When trigonal SnHf₂S₄Se₂ (space group P3̄m1) is calculated with rVV10, the incompressibility is 37 GPa.

When tetragonal VTa₅ (space group P4/mmm) (uniaxial strain ∥ [110]: +1.5%) is calculated with HSE06 hybrid DFT, the density of states N(E) averaged over approximately EF ± 0.2 eV is 1.132 states/eV per atom, the strain-induced change in total energy is 2.895 meV atom⁻¹ and the stress along the uniaxial loading direction (positive for tension) is 2.994 GPa.

When tetragonal ZnPd₆Hf (space group P4/mmm) ((001)-plane biaxial strain: +1.5%) is calculated with HSE06 hybrid DFT, the atomic volume is 15.5 Å3/atom.

When orthorhombic GeCl₂ (germanium(II) chloride) (space group P2₁2₁2₁) is calculated with HSE06 hybrid DFT, the calculated Eg^dir is 3.403 eV.

When MgSO4 (space group I41/amd) is calculated with r2SCAN meta-GGA, the atomic volume is 10.1 Å3/atom. Measurements on MgSO4 (Pnma) find a volume of 11.35 Å³/atom (diffraction).

We ran r2SCAN meta-GGA on hexagonal Li₂Ba₂SbBi (space group P6̄m2) and found that its me* is 0.37 mₑ.

When monoclinic Mo₂Ti₂C₃ (space group C2/m) is calculated with MACE-MPA-0 (machine-learned potential), the modulus of rigidity (Hill average) is 131.1 GPa, the isotropic Young's modulus in the Voigt–Reuss–Hill (VRH) scheme is 326.5 GPa, the Voigt-Reuss-Hill Poisson ratio ν_VRH is 0.245, the polycrystalline longitudinal sound velocity is 7.622 km s⁻¹, the polycrystalline transverse sound velocity is 4.428 km s⁻¹ and the Debye temperature from elastic wave velocities is 648.3 K.

We ran DFT (PBEsol) on tetragonal AgLuBa₂O₄ (space group P4/mmm) and found that its calculated Eg^dir is 1.807 eV.

We ran HSE06 hybrid DFT on Pb2HgSnS4 (space group Pmm2) and found that its density of states N(E) averaged over approximately EF ± 0.2 eV is 0.055 states/eV per atom.

When tetragonal Mo₂W₂GeSi₇ (space group P4mm) is calculated with DFT (PBEsol), the elastic stiffness constant C33 is 512.4 GPa, the elastic stiffness constant C44 is 201.3 GPa, the Voigt-Reuss-Hill Poisson ratio ν_VRH is 0.170, the polycrystalline longitudinal sound velocity is 7.433 km s⁻¹, the polycrystalline transverse sound velocity is 4.689 km s⁻¹ and the Debye temperature from elastic wave velocities is 645.1 K.

We ran r2SCAN meta-GGA on CsCl-type FeCo ((110)-plane biaxial strain: +2.4%) and found that its magnetization M is 2.42 μB/atom. In experiments on unstrained Fe0.5Co0.5 (Pm-3m), the saturation moment per atom is 2.42 μB (magnetization).

We ran DFT (PBEsol) on full-Heusler SnPd₂Sc and found that its ρ(300 K) is 51.8 μΩ-cm. In the lab, SnPd2Sc (Fm-3m) shows a resistivity of 86.38 μΩ cm (polycrystal, 300 K, ac van der Pauw four-probe).